Crystal, Space group, Case, Method, Remark, Result, observed
Fe3Pd5, #65, ferromagnetic, r²SCAN, -, lattice constant a 7.609 Å; lattice constant b 7.793 Å; lattice constant c 3.804 Å; density 10.30 g/cm³; mean distance to the nearest neighbour 2.660 Å, -
Ra2SH2, I4/mmm, -, r²SCAN, -, lattice constant a 4.205 Å; lattice constant c 14.26 Å; density 6.403 g/cm³; mean distance to the nearest neighbour 2.871 Å, -
SrNiTeO6, P312, -, r²SCAN, -, lattice constant a 5.014 Å; lattice constant c 5.462 Å; density 5.164 g/cm³; mean distance to the nearest neighbour 1.954 Å, -
MgCu2O3, Pmmn, +1% uniaxial strain along [100], r²SCAN, -, lattice constant a 4.067 Å; lattice constant b 9.299 Å; lattice constant c 3.152 Å; density 5.554 g/cm³; mean distance to the nearest neighbour 1.934 Å; shortest distance from Cu to its first shell of neighbours 1.900 Å, "MgCu2O3 (Pmmn): a = 4, b = 9.35, c = 3.19 Å (diffraction, on the paper's own axes)"
FeCu2, #69, +1.5% equibiaxial strain in (001), GGA-PBEsol, not the ground state, lattice constant a 3.532 Å; lattice constant b 3.571 Å; lattice constant c 10.78 Å; density 8.935 g/cm³; mean distance to the nearest neighbour 2.511 Å; shortest distance from Cu to its first shell of neighbours 2.511 Å, -
Mg4ZnGa, #123, -, r²SCAN, -, lattice constant a 3.252 Å; lattice constant c 11.04 Å; density 3.305 g/cm³; mean distance to the nearest neighbour 2.843 Å; shortest distance from Zn to its first shell of neighbours 2.826 Å; longest distance from Zn to its first shell of neighbours 2.826 Å, -
NiOF3, #12, -, r2SCAN+rVV10, -, lattice constant a 11.77 Å; lattice constant b 3.000 Å; lattice constant c 7.093 Å; density 3.610 g/cm³; mean distance to the nearest neighbour 1.722 Å; β of the conventional cell 104.7 °, -
Ga2Al2NP3, #8, -, r²SCAN, -, lattice constant a 12.21 Å; lattice constant b 3.662 Å; lattice constant c 6.369 Å; density 3.564 g/cm³; mean distance to the nearest neighbour 2.145 Å; β of the conventional cell 100.5 °, -
Al3Sc2In2N7, I4/mmm, +1.5% biaxial strain in the (001) plane, r²SCAN, -, lattice constant a 3.182 Å; lattice constant c 29.97 Å; density 5.458 g/cm³; mean distance to the nearest neighbour 2.037 Å; shortest distance from N to its first shell of neighbours 1.893 Å; longest distance from N to its first shell of neighbours 2.385 Å, -
Co3Ni, #187, at a pressure of 8 GPa, GGA-PBEsol, -, lattice constant a 2.427 Å; lattice constant c 7.865 Å; density 9.749 g/cm³; mean distance to the nearest neighbour 2.409 Å; shortest distance from Co to its first shell of neighbours 2.405 Å; longest distance from Co to its first shell of neighbours 2.427 Å, -
V3Cr2C2N3, #160, -, r²SCAN, -, lattice constant a 2.939 Å; lattice constant c 36.09 Å; density 5.959 g/cm³; mean distance to the nearest neighbour 2.050 Å, -
triclinic rubrene (C42H28), P-1, -, HSE06+D3, -, lattice constant a 6.998 Å; lattice constant b 8.445 Å; lattice constant c 11.93 Å; density 1.317 g/cm³; mean distance to the nearest neighbour 1.145 Å, "a = 7.02, b = 8.543, c = 11.948 Å (single crystal, 173 K, single-crystal X-ray diffraction, on the paper's own axes)"
NbSeSH, R3m, -4.5% uniaxial strain along [11-20], HSE06+D3, -, lattice constant a 3.338 Å; lattice constant c 19.47 Å; density 5.604 g/cm³; mean distance to the nearest neighbour 2.188 Å; shortest distance from S to its first shell of neighbours 2.466 Å; longest distance from S to its first shell of neighbours 2.597 Å, -
Pd3Au2Ga2, #12, uniaxial strain ∥ [001]: -3%, r²SCAN, "doubtful: the cells may differ in a second way, such as a distortion that only some of them made, so their differences needn't come from the stated change", lattice constant a 8.265 Å; lattice constant b 3.998 Å; density 12.65 g/cm³; mean distance to the nearest neighbour 2.575 Å; shortest distance from Pd to its first shell of neighbours 2.504 Å; longest distance from Pd to its first shell of neighbours 3.420 Å, -
TaPd6Al, #123, -, r²SCAN, -, lattice constant a 3.910 Å; lattice constant c 7.795 Å; density 11.79 g/cm³; mean distance to the nearest neighbour 2.755 Å; shortest distance from Ta to its first shell of neighbours 2.751 Å; longest distance from Ta to its first shell of neighbours 2.765 Å, -
CdSc2HfO6, #187, -, r²SCAN, -, lattice constant a 3.504 Å; lattice constant c 12.53 Å; density 5.939 g/cm³; mean distance to the nearest neighbour 2.048 Å, -